Simulation summary

Q: What does r2SCAN give for CdCsSe3Y (Cmcm)?
A: The lattice constant a is 4.277 Å, the lattice constant b is 16.12 Å, the lattice constant c is 11.17 Å, the density is 4.925 g/cm³ and the mean distance to the nearest neighbour is 2.840 Å.
As measured, it has a = 4.239, b = 15.819, c = 11.064 Å (153 K, diffraction, on the paper's own axes) and a density of 5.114 g/cm³ (orthorhombic, 153 K, calculated from X-ray cell).

Task: estimate the vdW-DF-cx result for PdPtZn10 (C2/m).
Answer: density of states within about 0.4 eV of the Fermi level 0.248 states/eV per atom